Simulation summary

Within LDA, ReB2-type RuB2 is found to have a density of states within about 0.2 eV of the Fermi level of 0.354 states/eV per atom.
CaZrIr2 in P4/mmm was studied in SOGGA (remark: doubtful), where its density of states within about 0.2 eV of the Fermi level equals 0.374 states/eV per atom and its mean Fermi velocity equals 5.454 10⁵ m/s.
ScCu4Cd in F-43m was studied in LDA, where its density of states within about 0.2 eV of the Fermi level equals 0.498 states/eV per atom.
Within r2SCAN+rVV10, BaSrPt in I4mm (in the unit cell of BaSrCu) is found to have a density of states within about 0.2 eV of the Fermi level of 0.585 states/eV per atom.
Within mTASK, TiNbRu3Ga in Amm2 is found to have a density of states within about 0.2 eV of the Fermi level of 0.146 states/eV per atom.
WPt2 in I4/mmm was studied in HSE06, where its density of states within about 0.2 eV of the Fermi level equals 0.199 states/eV per atom and its mean Fermi velocity equals 3.390 10⁵ m/s.
Within PBEsol, CuGaW2O6 in R3 is found to have a density of states within about 0.2 eV of the Fermi level of 0.501 states/eV per atom.
MgAu2Al in P4/mmm was studied in AM05, where its density of states within about 0.2 eV of the Fermi level equals 0.262 states/eV per atom and its mean Fermi velocity equals 12.18 10⁵ m/s.
Ti4RuAlN2 in P-6m2 was studied in PBEsol, where its density of states within about 0.2 eV of the Fermi level equals 0.576 states/eV per atom, its shear modulus (Hill average) equals 69.34 GPa, its Young's modulus (Hill average) equals 186.3 GPa, its elastic constant C11 equals 379.9 GPa, its elastic constant C12 equals 107.7 GPa and its elastic constant C13 equals 108.7 GPa.
Within r2SCAN, AgInSn in P4_2/mmc is found to have a density of states within about 0.2 eV of the Fermi level of 0.354 states/eV per atom, a Drude plasma energy (mean over directions) of 7.382 eV, a Drude plasma energy (in the basal plane) of 7.500 eV, a Drude plasma energy (along c) of 7.139 eV, a resistivity times mean free path, ρλ (mean over directions) of 11.09 10⁻¹⁶ Ω m² and a resistivity times mean free path, ρλ (in the basal plane) of 10.80 10⁻¹⁶ Ω m².
RuPt in Pmmn was studied in HSE06, where its density of states within about 0.2 eV of the Fermi level equals 0.679 states/eV per atom and its mean Fermi velocity equals 6.124 10⁵ m/s.
Within rev-vdW-DF2, ScPd4CuGa2 in P4/mmm is found to have a density of states within about 0.2 eV of the Fermi level of 0.495 states/eV per atom.
Nb4Ni in C2/m was studied in r2SCAN, where its density of states within about 0.2 eV of the Fermi level equals 0.919 states/eV per atom.
ZrNbSe2Te2 in P2/m was studied in r2SCAN+D3(BJ), where its density of states within about 0.2 eV of the Fermi level equals 0.497 states/eV per atom.
Within HSE06, TaHfW3 in I4mm (on the lattice of TaNbW3) is found to have a density of states within about 0.2 eV of the Fermi level of 0.731 states/eV per atom.
L12 Fe3Ge ((001) in-plane biaxial strain of +0.8%) was studied in mBEEF, where its density of states within about 0.2 eV of the Fermi level equals 0.477 states/eV per atom, its mean Fermi velocity equals 4.608 10⁵ m/s, its spin polarisation near the Fermi level equals 7.92 %, its largest spin moment on one atom equals 2.600 μB, its energy relative to the unstrained cell equals 0.351 meV/atom and its mean in-plane stress, positive in tension equals 0.805 GPa. As measured, unstrained Fe3Ge (Pm-3m) has an ordered moment of 2.2 μB (for Fe, magnetization and Mossbauer spectroscopy).
Within WC, Ru2CuAl3 in P4/mmm is found to have a density of states within about 0.2 eV of the Fermi level of 0.359 states/eV per atom.
SnSTe in P6_3mc (uniaxial strain ε = -1% along [1-100]) was studied in r2SCAN+D3(BJ), where its density of states within about 0.2 eV of the Fermi level equals 0.203 states/eV per atom, its energy relative to the unstrained cell equals 0.501 meV/atom and its uniaxial stress, positive in tension equals -0.532 GPa.
Ti3Ni2Ga in P4/mmm (in the unit cell of Sc3Ni2Ga) was studied in HISS, where its density of states within about 0.2 eV of the Fermi level equals 0.371 states/eV per atom, its spin polarisation near the Fermi level equals 20.28 % and its largest spin moment on one atom equals 1.202 μB.
Within HSE06, LaCeIr2Ga6 in Amm2 ((001) in-plane biaxial strain of +2%) is found to have a density of states within about 0.2 eV of the Fermi level of 0.550 states/eV per atom, an energy relative to the unstrained cell of 4.346 meV/atom and a mean in-plane stress, positive in tension of 1.819 GPa.
Within optPBE-vdW, ordered PtTa0.75Nb0.25 in I4/mmm (in the unit cell of Pt4NbV3) is found to have a density of states within about 0.2 eV of the Fermi level of 0.524 states/eV per atom.
ordered PtSi0.25Ge0.75 in Pmm2 was studied in LDA, where its density of states within about 0.2 eV of the Fermi level equals 0.847 states/eV per atom.
Zr6IrPd in I4/mmm was studied in HSE12s, where its density of states within about 0.2 eV of the Fermi level equals 0.780 states/eV per atom.
NiAgTe in P4/nmm (in the unit cell of NiCuTe) was studied in LDA, where its density of states within about 0.2 eV of the Fermi level equals 0.376 states/eV per atom.